compound	symmetry	case	theory	remark	result	observed
C2 Hf1 Zr1	R-3m	neutral interstitial oxygen atom (O_i), simulation box of 28 atoms	PBE	-	electronic density of states near the Fermi level (within about 0.4 eV) 0.164 states/eV per atom	-
shandite-type Ni3Sn2S2	-	-	PBE	-	electronic density of states near the Fermi level (within about 0.4 eV) 0.490 states/eV per atom	-
C1 N2 Ta6	P312	-	r²SCAN	-	electronic density of states near the Fermi level (within about 0.4 eV) 0.289 states/eV per atom; isotropic shear modulus μ (Hill approximation) 162.2 GPa; polycrystalline Young's modulus (Hill) 411.4 GPa; highest zone-center phonon frequency of the computed cell 682.5 cm^-1	-
C3 Nb1 Ta1 V1	P3m1	neutral vanadium on the niobium site, simulation box of 24 atoms	r2SCAN+rVV10	-	electronic density of states near the Fermi level (within about 0.4 eV) 0.410 states/eV per atom	-
Hf1 Nb1 S4	-	freestanding sheet	PBE	doubtful	electronic density of states near the Fermi level (within about 0.4 eV) 0.556 states/eV per atom	-
Co6 Nb1 Ta1	P4/mmm	substitutional tungsten impurity at the tantalum site (W_Ta), 1 of 4 replaced	PBE	-	electronic density of states near the Fermi level (within about 0.4 eV) 1.050 states/eV per atom	-
Fe1 V3 Zr2	R-3m	-	LDA	-	electronic density of states near the Fermi level (within about 0.4 eV) 0.998 states/eV per atom	-
Au1 Li2 Mg3	P-3m1	neutral magnesium vacancy (V_Mg) (8-fold site), simulation box of 36 atoms	PBE	-	electronic density of states near the Fermi level (within about 0.4 eV) 0.344 states/eV per atom	-
C2 Hf1 Ti1	R-3m	neutral hafnium on the titanium site (Hf_Ti), simulation box of 28 atoms	PBE	-	electronic density of states near the Fermi level (within about 0.4 eV) 0.158 states/eV per atom	-
L12-ordered Pt3Ni	-	-	r²SCAN	-	electronic density of states near the Fermi level (within about 0.4 eV) 1.179 states/eV per atom; maximum local spin moment 1.115 μB	-
Sc3InN	P4/mmm	O substituting for N, under -0.5% of biaxial strain in the (001) plane, 16.7% O	PBE	-	electronic density of states near the Fermi level (within about 0.4 eV) 0.494 states/eV per atom	-
Ag1 Bi4 Co1 Hf12	P-62m	-	WC	-	electronic density of states near the Fermi level (within about 0.4 eV) 0.603 states/eV per atom	-
C5 Ta4 Zr1	C2/m	neutral carbon vacancy (V_C) (next to 6 Ta), simulation box of 30 atoms	PBE	-	electronic density of states near the Fermi level (within about 0.4 eV) 0.306 states/eV per atom	-
Hf4 Se10 Ti1	C2/m	substitutional bismuth impurity at the hafnium site (Bi_Hf) (site 2 of 2), x_Bi = 25%	PBE+D3(BJ)	-	electronic density of states near the Fermi level (within about 0.4 eV) 0.227 states/eV per atom	-
Li1 Na1 Sc2 Te4	P4/mmm	substitutional bromine impurity at the tellurium site (Br_Te) (next to 2 Na and 4 Sc), x_Br = 25%	SCAN	doubtful	electronic density of states near the Fermi level (within about 0.4 eV) 0.321 states/eV per atom	-
Co1 Ni3 Si8	P4/mmm	substitutional iron impurity at the nickel site (Fe_Ni) (site 2 of 2), 1 of 12 replaced	PBEsol	-	electronic density of states near the Fermi level (within about 0.4 eV) 0.165 states/eV per atom	-
Be1 C1 Te1 Ti1	R3m	neutral carbon vacancy (V_C), simulation box of 28 atoms	PBEsol	-	electronic density of states near the Fermi level (within about 0.4 eV) 0.486 states/eV per atom	-
Co	Fm-3m	-	WC	-	electronic density of states near the Fermi level (within about 0.4 eV) 1.162 states/eV per atom; spin polarization near EF -65.27 %; maximum local spin moment 1.688 μB	Co (cubic close-packed (fcc), nanocrystalline, Fm-3m): ordered moment 1.8 μB (film, 21.6 nm, for Co, 300 K, SQUID magnetometry)
Y2BNBr2	-	sheet	PW91	-	electronic density of states near the Fermi level (within about 0.4 eV) 0.297 states/eV per atom	-
SnSi3	Pmma	Ga substituting for Sn, 12.5% Ga	PBEsol	-	electronic density of states near the Fermi level (within about 0.4 eV) 0.128 states/eV per atom	-
Pt4Pd	C2/m	Ni substituting for Pt (next to 2 Pd and 10 Pt), under +0.5% of biaxial strain in the (001) plane ({311} on the underlying cubic axes), 8.33% Ni	PBEsol	-	electronic density of states near the Fermi level (within about 0.4 eV) 1.490 states/eV per atom; spin polarization near EF -10.48 %; net spin magnetic moment per cell 2.216 μB; maximum local spin moment 0.776 μB	-
Pt4 S2 Se3 Te3	P3m1	substitutional chlorine impurity at the sulfur site (Cl_S) (site 1 of 2), x_Cl = 25%	PBEsol	-	electronic density of states near the Fermi level (within about 0.4 eV) 0.392 states/eV per atom	-
Nb3 S4	P6_3/m	-	GFN1-xTB (tight binding)	-	electronic density of states near the Fermi level (within about 0.4 eV) 0.746 states/eV per atom	-
As1 Ti1	P6_3/mmc	substitutional silicon impurity at the arsenic site (Si_As) (site 1 of 2), 1 of 16 replaced	PBE	-	electronic density of states near the Fermi level (within about 0.4 eV) 0.537 states/eV per atom	-